We ran PBEsol on Nb (columbium) and found that its phonon-limited resistivity at 300 K is 16 μΩ cm. Measurements on it find a resistivity of 15.22 μΩ cm (bcc, 273 K).

We ran PBEsol on CsCl-type ruthenium monoaluminide (pressurized to 10 GPa) and found that its phonon-limited resistivity at 300 K is 6 μΩ cm. Experimentally, RuAl (Pm-3m) at ambient pressure has a resistivity of 14.3 μΩ cm (polycrystal, 300 K, van der Pauw).